compound & symmetry & case & theory & remark & result & measured \\
\hline
tetragonal lanthanum chromium oxide (La2CrO6) & I-42m, No. 121 & -1% equibiaxial strain in (001) & r2SCAN & - & calculated direct gap E_g,dir 2.674 eV & unstrained La2CrO6 (C2/c): band gap 2.39 eV (powder, diffuse reflectance absorption edge) \\
Hg3S2Te & P3m1 & - & PET-OMat-S (machine-learned potential) & - & shear modulus (VRH average) 12.39 GPa; modulus of elasticity (Hill average) 33.75 GPa; C11 61.57 GPa; C12 29.30 GPa; C13 28.39 GPa; C33 73.03 GPa & - \\
trigonal ordered MgS0.5Te0.5 & P3m1, No. 156 & - & r2SCAN & - & calculated energy band gap 2.11 eV & - \\
rhombohedral ordered AlP0.5As0.5 & R3m, No. 160 & - & PBE+SOC & - & reciprocal of the direction-averaged inverse hole effective mass 0.291 m_0 & - \\
arsenic telluride & - & free-standing 2D crystal & PBEsol & - & ⟨d_NN⟩ 2.714 Å; out-of-plane distance between the outermost atoms 6.004 Å; a 3.974 Å; unit cell dimension b 9.910 Å; average distance from the Te site to its first coordination shell 2.763 Å & - \\
γ-copper(I) iodide & - & initially cubic ZB & HSE06 & - & calculated energy band gap 2.70 eV & band gap 2.95 eV (298 K) \\
cubic barium tantalum oxide (BaTaO3) & Pm-3m, No. 221 & (111) in-plane biaxial strain of +3%, no out-of-plane cell relaxation & PET-OMAD-S (machine-learned potential) & - & lowest zone-centre optic mode frequency (negative when imaginary) 77.49 1/cm & - \\
orthorhombic barium strontium titanium oxide (Ba2SrTi3O9) & Amm2, No. 38 & -0.5% equibiaxial strain in (001) & PBEsol & - & calculated direct gap E_g,dir 2.221 eV & - \\
rhombohedral magnesium zinc hafnium oxide (MgZnHf2O6) & R3, No. 146 & -2.4% equibiaxial strain in (0001) & r2SCAN & doubtful & reciprocal of the direction-averaged inverse hole effective mass 2.023 m_0; energy relative to the unstrained structure 17.38 meV per atom & - \\
orthorhombic GaIn2P2Sb & Imm2, No. 44 & - & LDA & - & lowest zone-centre optic mode frequency (negative when imaginary) 60.51 1/cm & - \\
orthorhombic TiPbO2S & Pmm2, No. 25 & - & PBE & - & calculated energy band gap 0.52 eV & - \\
Cu3PSb & Pmm2 & - & PBEsol & - & atomic volume 16.5 Å³/atom & - \\
rhombohedral RuTaCN & R3m, No. 160 & - & SCAN & doubtful: it includes the strain energy of another functional's geometry & ΔH_f -0.37 eV per atom & - \\
PbFCl-type SrFCl & - & -2.4% equibiaxial strain in (001) & HSE06@PBE & - & calculated direct gap E_g,dir 7.257 eV & - \\
trigonal lead germanide (Pb5Ge11) & P3m1, No. 156 & - & r2SCAN & - & DOS within ~0.4 eV of E_F 0.177 states/eV per atom & - \\
rutile (titanium dioxide) & - & - & PBEsol & - & average high-frequency dielectric constant 7.960 & electronic permittivity 7 (rutile, single crystal, direction not clearly stated) \\
monoclinic hafnium tungsten vanadium sulfide (HfWV2S8) & P2/m, No. 10 & - & r2SCAN & doubtful: it includes the strain energy of another functional's geometry & ΔH_f -0.91 eV per atom & - \\
monoclinic zirconium titanium niobium nitride (ZrTiNb4N6) & C2, No. 5 & under an applied pressure of 9 GPa & PET-OMat-S (machine-learned potential) & - & atomic volume 10.7 Å³/atom & - \\
tetragonal Sr4As2O & I4/mmm, No. 139 & ε_[110] = +3%, uniaxial & PBEsol & - & average lateral strain -0.699 % & - \\
SnPb5Si2 & P3m1 & - & PET-MAD-S 1.6 (machine-learned potential) & - & atomic volume 35.0 Å³/atom & - \\
rhombohedral ordered In0.5Ga0.5S & R3m, No. 160 & - & PBE+D3(BJ) & - & lowest zone-centre optic mode frequency (negative when imaginary) 55.60 1/cm & - \\
tetragonal magnesium yttrium oxide (MgY2O4) & I4/mmm, No. 139 & - & HSE06@PBE & - & calculated energy band gap 4.82 eV & - \\
orthorhombic zirconium molybdenum ruthenium silicide (Zr2MoRu3Si3) & Amm2, No. 38 & uniaxial [100] strain of +2%, laterally clamped & PET-OMat-S (machine-learned potential) & - & energy relative to the unstrained structure 5.013 meV per atom; applied uniaxial stress (σ > 0 for tension) 5.107 GPa & - \\
Ta3VSe8 & - & sheet & r2SCAN & doubtful & electron work function 4.85 eV & - \\